When a (100)-oriented Sn16GaBe15P32 surface (space group P-4, no. 81) is calculated with r2SCAN, the specific surface energy is 1.03 J m-2. We ran r2SCAN on Ir3Nd (space group R-3m, no. 166) and found that its formation energy from the elements is -0.58 eV/atom. When NbSr2N3 (space group C2/c, no. 15) is calculated with r2SCAN, the formation energy from the elements is -1.29 eV/atom. When Cu16Ni47Dy (space group I4/mmm, no. 139) is calculated with r2SCAN (remark: 4f moments left out), the total magnetic moment per atom is 0.40 μB/atom. When Ag3PS4 (space group Pmn21) is calculated with r²SCAN+rVV10, the volume per atom is 20.9 Å³/atom. Measurements on it find a volume of 21.32 Å³/atom (diffraction). When Al4CdP4Se (space group R3m, no. 160) is calculated with the study of doping limits (r²SCAN+rVV10, against HSE06's band edges), the n-type doping limit below the CBM is 0.17 eV and the Fermi-level limit for hole doping, measured upward from the top of the valence band is 0.67 eV. When Sn2Rh2Hf (space group I4/mmm, no. 139) is calculated with r2SCAN, the formation energy from the elements is -0.52 eV/atom. When a (001)-oriented InCoSc2 surface (space group P4/mmm, no. 123) is calculated with r2SCAN (remark: on the Sc side of (001), O next to Sc, H to Co and Sc), the final-state energy for H2O dissociation onto adjacent sites (r2SCAN) is -3.02 eV. When GaAcN (space group P4/nmm, no. 129) is calculated with r2SCAN, the total magnetic moment per atom is 0.00 μB/atom. We ran r2SCAN on Mn4FeGa (space group C2/m) (no spin) and found that its volume per atom is 10.9 Å³/atom. We ran r2SCAN on SnGaFe (space group I4mm, no. 107) and found that its average formation energy E_f for a vacancy set is 0.11 eV. We ran RPA, on RPBE's structures on a (10-10)-oriented Ni2SbTe surface (space group P-6m2, no. 187) and found that its CO adsorption energy E_ads calculated within the random-phase approximation (RPA) is -0.83 eV. We ran r2SCAN on a dilute Pt solute in V2Mo2C3 (space group C2/m) and found that its ΔH_sol(Pt) is 1.86 eV, its enthalpy of solution of Pt at saturation is 2.47 eV and its V(cell with one Pt solute) − V(pristine cell) is 0.4 Å3. We ran r2SCAN on a (112)-oriented W3Ta4Ti surface (space group Pmmm, no. 47) and found that its work function is 4.79 eV. We ran r2SCAN on a (001)-oriented O-phase AlNbTi2 surface (remark: on (001), with the saddle 0.62 eV below the gas) and found that its r2SCAN NH3(g) dissociative chemisorption barrier is 0.00 eV. When a (010)-oriented monoclinic Ga2Se3 surface is calculated with HSE06, as a correction to r²SCAN+rVV10, the ionization energy I from DFT-HSE06 is 5.89 eV and the HSE06 electron affinity is 3.75 eV. When Zr7RuMo8O32 (space group I-42m) is calculated with r²SCAN+U, the volume per atom is 10.4 Å³/atom. When ScSbTe3 (space group R3m, no. 160) is calculated with r²SCAN with spin-orbit coupling, the conduction-band-edge spin splitting calculated with r²SCAN is 292 meV, the linear spin-splitting coefficient at the conduction band minimum (r2SCAN) is 3.49 eV Å, the Rashba contribution to the spin texture at the conduction band edge (r2SCAN) is 100 %, the proportion of conduction band edge spin polarization along one axis, r2SCAN meta-GGA is 50 %, the overall proportion of CBM spin polarization along one axis from r2SCAN is 50 % and the valley splitting at the valence band maximum (r2SCAN) is 0.000 meV. When Zn12Ti23GeO60 (space group Cm) is calculated with r2SCAN, the volume per atom is 13.2 Å³/atom. We ran LDA on a (010)-oriented In2PdLa surface (space group Cmcm, no. 63) and found that its work function is 3.33 eV. We ran r2SCAN on a (111)-oriented Pt3Te2 surface (space group Cmcm, no. 63) and found that its work function is 4.60 eV. We ran r2SCAN on a neutral N vacancy (V(N)) in K2SiN2 (space group Ibam, no. 72) and found that its vacancy-induced change in total magnetic moment is 1 μB. We ran HSE06+D3 on Cu2GeSe2S (space group Cmc21, no. 36) and found that its formation energy from the elements is -0.33 eV/atom. We ran HSE06 on VCr2Mg28CaO32 (space group Fmm2, no. 42) and found that its formation energy from the elements is -2.70 eV/atom.